Task: estimate the PBE+D3(BJ) result for a neutral V vacancy in MoVS2Te2 (P3m1) (24-atom cell).
Answer: mean outward shift of the defect site's first shell of neighbours -0.047 Å and largest shift of a host atom 0.153 Å

Q: What does MACE-MPA-0 (machine-learned potential) give for a neutral missing Ti atom (next to 12 Co, 2 Ti and 2 W) in orthorhombic Ti2NbWCo8 (Pmm2, No. 25) (24-atom cell, chemical potentials of the pure elements)?
A: The formation energy is 3.47 eV.

Task: estimate the HSE result for a two-dimensional crystal of trigonal ScGe2SbS5 (P3m1, No. 156) (layer number N = 1).
Answer: calculated smallest direct gap 1.102 eV

Task: estimate the PBE+D3(BJ) result for trigonal ordered InSe0.75S0.25 (P3m1, No. 156).
Answer: calculated widest gap near the Fermi level 0.474 eV and calculated gap between filled and empty levels 0.474 eV

Q: What does GGA-PBEsol give for the (11-20) facet of hexagonal Ni2Ge (P63/mmc, No. 194) (6.0 Å thick)?
A: The density of states within about 0.2 eV of the Fermi level is 0.708 states/eV per atom.

Q: What does LDA give for the (11-20) facet of trigonal InGaAlAs3 (P3m1, No. 156) (6.2 Å thick) (remark: doubtful: it includes the strain energy of another functional's geometry)?
A: The surface energy is 0.81 J/m2.

Task: estimate the HSE result for the (110) surface of zinc-blende BP (F-43m) (6.4 Å film).
Answer: ionization potential 6.30 eV

Q: What does rVV10 give for rhombohedral GeBi2S2Te2 (R3m, No. 160)?
A: The formation energy is -0.24 eV/atom.

Task: estimate the HSE06@PBE result for the (110) facet of tetragonal BeZnO2 (I-42d, No. 122) (9.1 Å thick).
Answer: ionization potential 7.77 eV

Q: What does LDA give for the (0001) facet of 4H-Ag (P63/mmc, No. 194) (7.3 Å thick) (remark: doubtful: it includes the strain energy of another functional's geometry)?
A: The surface energy is 1.12 J/m2.
Experiment gives Ag (Fm-3m) a mean surface energy of 1.14 J/m².

Task: estimate the GGA-PBEsol result for the (10-11) facet of PbSb2O6-type SrSb2O6 (P-31m, No. 162) (10.5 Å thick).
Answer: ionization potential 6.93 eV

Q: What does HSEsol give for neutral antisite Sn on the Ge sublattice in tetragonal ordered Sn0.25Si0.25Ge0.5 (P-4m2, No. 115) (32-atom supercell)?
A: The calculated widest gap near the Fermi level is 0.462 eV and the calculated gap between filled and empty levels is 0.462 eV.

Q: What does RPBE give for the (10-10) facet of R8 Ge (R-3, No. 148) (6.4 Å thick hydrogen-passivated film) (remark: doubtful: it includes the strain energy of another functional's geometry)?
A: The surface energy relative to the bulk and H2 molecules is 0.239 J/m².

Q: What does GGA-PBEsol give for tetragonal CuIn2Te4 (I-4, No. 82) (remark: doubtful)?
A: The density of states within about 0.4 eV of the Fermi level is 0.439 states/eV per atom.

Q: What does PBE+rVV10L give for a neutral Co vacancy in B20 CoSi (P213) (32-atom cell, Si-rich) (remark: doubtful: it includes the strain energy of another functional's geometry)?
A: The formation energy is 0.20 eV.

Q: What does HSE give for the (11-20) facet of rhombohedral Pb3Sn2SSe4 (R3m, No. 160) (4.2 Å thick)?
A: The electron affinity is 3.15 eV.

Task: estimate the GGA-PBEsol result for the (110) surface of Al (Fm-3m) (5.7 Å film) (remark: doubtful).
Answer: density of states within about 0.2 eV of the Fermi level 0.440 states/eV per atom

Task: estimate the GGA-PBEsol result for tetragonal CaCoNiAs2 (I-4m2, No. 119).
Answer: volume 15.9 Å³/atom

Task: estimate the HSE06+D3(BJ) result for tetragonal Bi2O2Se (I4/mmm, No. 139).
Answer: calculated smallest direct gap 2.232 eV

Task: estimate the GGA-PBEsol result for monoclinic BiSbSeTe2 (Cm, No. 8).
Answer: calculated band gap 0.15 eV

Task: estimate the rev-vdW-DF2 result for a neutral W self-interstitial in hexagonal ordered W0.75Mo0.25Se1.5Te0.5 (P-6m2, No. 187) (36-atom supercell) (remark: doubtful: the cells may differ in a second way, such as a distortion that only some of them made, so their differences needn't come from the stated change).
Answer: largest shift of a host atom 1.827 Å

Q: What does GGA-PBE give for the (001) facet of ε-FeSi-type NiSi (6.8 Å thick)?
A: The surface energy is 0.88 J/m2.

Q: What does GGA-PBE give for the (11-20) facet of δ1-MoN (8.5 Å thick) (remark: doubtful: it includes the strain energy of another functional's geometry)?
A: The surface energy is 1.84 J/m2.

Q: What does vdW-DF-cx give for neutral antisite S on the W sublattice in 2H-WS2 (P63/mmc, No. 194) (24-atom supercell) (remark: doubtful: the k-points may have missed a band edge, or a crossing of bands)?
A: The calculated gap between filled and empty levels is 0.156 eV.

Task: estimate the GGA-PBEsol result for monoclinic BiSb3Se2Te4 (Cm, No. 8).
Answer: shear modulus (Hill average) 21.01 GPa and Young's modulus (Hill average) 52.20 GPa

Q: What does MACE-MPA-0 (machine-learned potential) give for the (11-20) surface of delafossite CuInO2 (R-3m) (10.1 Å film)?
A: The surface energy is 0.82 J/m2.

Q: What does r²SCAN give for In4PAs2Sb (Cmmm)?
A: The density of states within about 0.4 eV of the Fermi level is 0.440 states/eV per atom.

Task: estimate the LDA result for a Sb dopant on a Mo site (site 2 of 2) in monoclinic ordered W0.5Mo0.5SSe (Pm, No. 6) (sublattice concentration 1/4) (remark: doubtful: the moment doesn't fit the electron count, so bands are partly filled on this k-mesh).
Answer: net spin moment of the cell 0.768 μB and largest spin moment on one atom 0.174 μB

Q: What does AM05 give for the (110) surface of rutile GeO2 (P42/mnm) (15.7 Å film) (remark: doubtful: it includes the strain energy of another functional's geometry)?
A: The surface energy is 0.97 J/m2.

Task: estimate the GGA-PBEsol result for FeB-type MnB (Pnma).
Answer: volume 8.1 Å³/atom
In experiments on MnB (Pnma), the volume is 8.59 Å³/atom (300 K, diffraction).

Task: estimate the GGA-PBEsol result for an In dopant on a Cr site in cubic CrReO4 (P-43m, No. 215) (sublattice concentration 1/8).
Answer: lattice constant a 4.381 Å, mean distance from the doped site to its 4 nearest neighbours 2.360 Å and change in volume per atom 4.362 %

Task: estimate the PBE+D3(BJ) result for a neutral missing Ti atom (site 1 of 2) in trigonal TaTi3Se8 (P-3m1, No. 164) (36-atom supercell).
Answer: density of states within about 0.4 eV of the Fermi level 0.498 states/eV per atom